GaSb [P4_2/mnm]
functional: r2SCAN+rVV10
formation energy: -0.12 eV/atom
expt.: GaSb (F-43m): formation enthalpy = -41.8 kJ/mol (298 K)

CoInY4 [C2/c]
functional: r2SCAN
formation energy: -0.25 eV/atom

Mo2Rh5Pt2 [C2/m]
functional: r2SCAN
formation energy: -0.20 eV/atom

Se5Sr6Te [C2/m]
functional: r2SCAN+rVV10
formation energy: -2.32 eV/atom

Cs4DyPr3S8 [R-3m]
functional: r2SCAN+rVV10
formation energy: -2.13 eV/atom

F8GdLaLi2 [I-4]
functional: r2SCAN
formation energy: -4.00 eV/atom

La2Ir4ZnAs3 [P-4m2]
functional: r2SCAN
formation energy: -0.84 eV/atom

CuIr5S8 [F-43m]
functional: r2SCAN
formation energy: -0.41 eV/atom

Ag5Ba6Bi [Immm]
functional: r2SCAN
formation energy: -0.40 eV/atom

Pd5Pt6Zn [Immm]
functional: r2SCAN
formation energy: -0.15 eV/atom

IrLaZn [Pnma]
functional: r2SCAN
formation energy: -0.68 eV/atom

Ag3Sn [Imm2]
functional: r2SCAN
formation energy: 0.06 eV/atom
expt.: Ag3Sn (Pmmn): formation enthalpy = -18.8 kJ/mol (extrapolated from measurements at 327 to 427 K, at 298 K, by electromotive force measurements)

Cu2IrZn6 [P-3m1]
functional: r2SCAN
formation energy: -0.10 eV/atom

BiGa2La5 [I4/mcm]
functional: r2SCAN
formation energy: -0.71 eV/atom

TiF4 [I4/mmm]
functional: r2SCAN+rVV10
formation energy: -3.61 eV/atom
expt.: TiF4 (amorphous): formation enthalpy = -1649 kJ/mol

RbTlCu2Br4 [I222]
functional: r2SCAN+rVV10
formation energy: -0.87 eV/atom

ClO4Tm3 [Cmcm]
functional: r2SCAN
formation energy: -3.81 eV/atom

MnPd8Sb2 [Imm2]
functional: r2SCAN
formation energy: -0.37 eV/atom

BiFeO6RaSr [F-43m]
functional: r2SCAN+U
formation energy: -2.11 eV/atom

Zr4NiCu [Cmmm]
functional: r2SCAN
formation energy: -0.18 eV/atom

GeLa4PTe2 [P2/m]
functional: r2SCAN+rVV10
formation energy: -1.71 eV/atom

CoGa3Sr2 [P6_3/mmc]
functional: r2SCAN
formation energy: -0.29 eV/atom

Ba3In2Sn4Zn2 [P-3m1]
functional: r2SCAN
formation energy: -0.54 eV/atom

CCrGaMn2 [P4/mmm]
functional: r2SCAN
formation energy: -0.13 eV/atom

Ag2F9Rb3Zn [P-3m1]
functional: r2SCAN
formation energy: -2.31 eV/atom

IrK3Rh2Se6 [C2/m]
functional: r2SCAN
formation energy: -0.84 eV/atom

Ac2O6TiV [P2_1/c]
functional: r2SCAN+U
formation energy: -3.45 eV/atom

LaMnN2 [P1]
functional: r2SCAN
formation energy: -1.12 eV/atom

Y2MnRh3Ge4 [P-4m2]
functional: r2SCAN
formation energy: -0.81 eV/atom

C5H6Br2S5 [P-1]
functional: r2SCAN+rVV10
formation energy: 0.01 eV/atom

C2CaLi2O6 [R-3]
functional: r2SCAN+rVV10
formation energy: -2.21 eV/atom

GaIn2Ru2 [P4/mbm]
functional: r2SCAN
formation energy: -0.19 eV/atom